DFT results

Formula  Space group  System  Method  Remark  Result  experiment
AlO4ScZn  #160  Cu replacing Zn, biaxially strained by -3% in the ordered crystal's own (0001) plane, 1 out of 4  DFT-r2SCAN  -  net μ_spin per cell 1 μ_B; largest on-site spin moment 0.622 μ_B  -
Lu2AlGaB8  Amm2  -  SevenNet-l3i5 (machine-learned potential)  -  shear modulus (VRH average) 101.4 GPa; E_VRH 258.4 GPa; highest Γ-point phonon frequency of the simulation cell 995.2 1/cm; E_mix (ref. LuAlB4 and LuGaB4, both Cmmm) 2.542 meV atom⁻¹; Poisson's ratio (Voigt–Reuss–Hill average) 0.275; longitudinal sound velocity v_l (polycrystalline) 6.650 km s⁻¹  -
skippenite (Bi2Se2Te)  R-3m  sheet, 3 layers  vdW-DF-cx  -  ionisation energy 5.68 eV  -
HfZrTi2O8  Pm  neutral Zr-on-Ti antisite (site 1 of 2), 24-atom cell, from the pure elements  MACE-MPA-0 (machine-learned potential)  doubtful  formation energy -0.42 eV  -
alpha-cristobalite SiO2  P41212  (100) surface, 10.1 Å film  DFT-HSE06  -  calculated smallest valence-to-conduction band gap at the same k-point 4.223 eV  bulk SiO2 (P42/mnm): optical gap = 8.75 eV (single crystal, 290 K, optical absorption threshold)
corundum-type indium sesquioxide (0001)  #167  7.3 Å thick layer  DFT-PBEsol  -  mean NN distance 2.064 Å; distance between the top and bottom atomic planes of the slab 4.899 Å; shortest interatomic contact 1.988 Å  -
SSeZr  #186  ultrathin sheet, thickness of 2 layers  PBE+D3(BJ)  doubtful  ionisation energy 6.14 eV  -
Ta3AlSi2C5  Cm  -  DFT-PBEsol  doubtful: the cell and its end members may not have kept one structure  E_mix (ref. Ta3Si3C5 and Ta3Al3C5, both Cm) 68.26 meV atom⁻¹  -